First-principles data

compound  space group  case  method  remark  result  experiment
CaAgGe  P-62m  -  PBEsol  -  D(E) averaged from about 0.2 eV below to about 0.2 eV above EF 0.495 states/eV per atom  -
SnGeSi  Cm  (001) plane strained biaxially by +1.6%  MACE-MPA-0 (machine-learned potential)  -  energy relative to the unstrained structure 3.543 meV atom⁻¹; average in-plane stress (tensile positive) 1.343 GPa  -
ZnSnSSe  P3m1  -  LDA  -  compression modulus 35 GPa  -
cubic ZrO2  Fm-3m  -  PBE0@PBE  -  calculated band gap 6.12 eV  band gap = 5.8 eV (cubic fluorite, indirect)
SnSi3O8  C2  under 6 GPa pressure  PBEsol  -  electron effective mass m* 0.55 m_0  -
Zr2Sn2S7Se  P3m1  under 0.5 GPa pressure  HSE06@PBE  -  calculated band gap 1.26 eV  -
Ti2NiAl5  P2  at 16 GPa  MACE-MPA-0 (machine-learned potential)  -  atomic volume 13.8 Å^3/atom  -
NaSbSeTe  -  sheet, -1.2% uniaxial strain along a shortest lattice vector  rev-vdW-DF2  -  CBM depth below vacuum 4.45 eV  -
Ti4CN3  Cmmm  (001) plane strained biaxially by -2%  LDA  -  D(E) averaged from about 0.2 eV below to about 0.2 eV above EF 0.338 states/eV per atom; energy relative to the unstrained structure 15.91 meV atom⁻¹; average in-plane stress (tensile positive) -14.23 GPa  -
CdZnSSe  P3m1  same cell size and shape as HgZnSSe  PBE  -  calculated Eg^dir 0.646 eV  Cd0.5Zn0.5S0.5Se0.5 (wurtzite, P63mc): band gap = 2.45 eV (film, 300 K, optical transmission)
rocksalt lithium hydride  -  (001) plane strained biaxially by +2%  GW (G0W0@PBE)  -  calculated band gap 4.63 eV  -
SrIn2P2  P6_3/mmc  uniaxial strain ε = +1.5% along [0001]  PBEsol  -  harmonic average of the effective mass of holes over crystal directions 0.089 m_0; energy relative to the unstrained structure 1.613 meV atom⁻¹; σ_uniaxial (tensile > 0) 1.368 GPa  -
Co5Pt2Cu  P3m1  (0001) plane strained biaxially by +1.5%  PET-OMat-S (machine-learned potential)  -  energy relative to the unstrained structure 6.751 meV atom⁻¹; average in-plane stress (tensile positive) 5.513 GPa  -
fluorite-type PtGa2  Fm-3m  -  r2SCAN+SOC  -  D(E) averaged from about 0.2 eV below to about 0.2 eV above EF 0.351 states/eV per atom; average Fermi velocity 10.93 10⁵ m/s  -
hcp ruthenium  P6_3/mmc  -  PBEsol  -  D(E) averaged from about 0.2 eV below to about 0.2 eV above EF 0.785 states/eV per atom; average Fermi velocity 6.644 10⁵ m/s  -
BaCu3Mn4O12  Im-3  -  r²SCAN  -  net spin moment 0.75 Bohr magnetons per atom  -
PdNi  Pm-3m  -  LDA  -  D(E) averaged from about 0.2 eV below to about 0.2 eV above EF 1.690 states/eV per atom; average Fermi velocity 2.662 10⁵ m/s; spin polarization P close to the Fermi level -34.01 %; largest atomic spin magnetic moment 0.546 μB  -
Al2SbI  P-6m2  -  rev-vdW-DF2  -  heat of formation 0.06 eV/atom  -
Al2NP  P-4m2  (110) plane strained biaxially by +2.4%  PET-OMAD-S (machine-learned potential)  -  atomic volume 15.1 Å^3/atom  -
cuprite (cuprous oxide)  -  (001) plane strained biaxially by +1.2%  r²SCAN  -  harmonic average of the effective mass of holes over crystal directions 0.483 m_0; energy relative to the unstrained structure 0.719 meV atom⁻¹; average in-plane stress (tensile positive) 0.625 GPa  unstrained Cu2O (cuprite, Pn-3m): hole mass = 0.58 m_e
Pb2SnS2Se  Imm2  (001) plane strained biaxially by -1.5%  MACE-MPA-0 (machine-learned potential)  -  energy relative to the unstrained structure 3.137 meV atom⁻¹; average in-plane stress (tensile positive) -1.223 GPa  -
NbMoN2  P-3m1  -3% uniaxial strain along [0001]  PBE  -  D(E) averaged from about 0.2 eV below to about 0.2 eV above EF 0.402 states/eV per atom; σ_uniaxial (tensile > 0) -21.27 GPa  -
Ni3Au2CuSn6  P-3m1  -  revPBE  -  D(E) averaged from about 0.4 eV below to about 0.4 eV above EF 0.475 states/eV per atom  -
Ga3AlAs3P  Amm2  -  LDA  doubtful: it includes the strain energy of another functional's geometry  heat of formation -0.36 eV/atom  -